Simulation summary

According to r2SCAN, orthorhombic CuSn3O4 (space group No. 38) (same cell size and shape as CdSn3O4) has a theoretical band-gap energy of 0.00 eV.
At the r2SCAN level, SrHg2Ge2 (space group I4/mmm) (on the lattice of SrHg2In2) shows a theoretical band-gap energy of 0.00 eV.
According to HSE12s, tetragonal MgTiTa (space group No. 129) has a theoretical band-gap energy of 0.00 eV.
According to HSE06, tetragonal silver zinc phosphate (AgZnPO4) (space group No. 82) ((001) in-plane biaxial strain of +0.8%) has a theoretical band-gap energy of 3.80 eV.
According to HSE06, tetragonal LaCu2AsP (space group No. 107) has a theoretical band-gap energy of 0.00 eV.
At the r2SCAN level, rhombohedral Ca3Sb2S4Te2 (space group No. 166) shows a theoretical band-gap energy of 1.29 eV.
According to LDA, orthorhombic CoCuPd8 (space group No. 65) (P = 3 GPa) has a theoretical band-gap energy of 0.00 eV.
At the M06-HF level, Cs2NaInCl6 (space group Fm-3m) shows a theoretical band-gap energy of 10.35 eV. In experiments on it, the optical gap is 4.9 eV (powder, UV-vis absorption).